DFT results

HfTi₂Zn₃ (space group P3̄m1) / MS-B86bl (remark: doubtful: it includes the strain energy of another functional's geometry) / energy of formation -0.22 eV per atom
ZrZnIn₂ (space group P4/mmm) / LDA / density of states within about 0.4 eV of the Fermi level 0.310 states/eV per atom
Mg₂As₂O₇ (space group C2/m), P = 15 GPa / PET-OMat-S (machine-learned potential) / volume 11.0 Å³ per atom [expt.: Mg2As2O7 (C2/m) at ambient pressure: volume = 11.77 Å³/atom (diffraction)]
ZrNbAl4 (space group F-43m), +1% biaxial strain in the (001) plane / PET-OMat-S (machine-learned potential) / volume 17.1 Å³ per atom
Rh2Cu3 (space group R-3m), +0.5% biaxial strain in the (0001) plane / r2SCAN / density of states within about 0.2 eV of the Fermi level 0.855 states/eV per atom / energy relative to the unstrained cell 0.845 meV/atom / mean in-plane stress, positive in tension 1.917 GPa
CoB (space group Pnma), (001) biaxial strain, ε = -0.8% / HSE06 / volume 7.3 Å³ per atom [expt.: unstrained CoB (Pnma): volume = 7.86 Å³/atom (diffraction)]
Al₆PAs₅ (space group C222), (001) biaxial strain, ε = +0.75% / OFR2 / energy relative to the unstrained cell 0.816 meV/atom / mean in-plane stress, positive in tension 0.855 GPa
ZrNbRuC (space group P6₃mc) / r2SCAN / density 8.440 g/cm³ / mean distance to the nearest neighbour 2.353 Å / lattice constant a 3.148 Å / lattice constant c 13.63 Å / mean distance from the Ru site to its 12 nearest neighbours 2.957 Å
Ti₆Ru₂CoNiCu₂ (space group I4mm) / MS0 / volume 13.9 Å³ per atom
Y2CuZnSb2O2 (space group P-4m2) / PBEsol / calculated band gap 0.00 eV
IrRh₃ (space group I4/mmm) / optPBE-vdW / density of states within about 0.2 eV of the Fermi level 1.271 states/eV per atom / mean Fermi velocity 4.737 10⁵ m/s
CdZn₂Se₃ (space group P3m1), P = 4.5 GPa / HSE06 / change in volume -6.594 %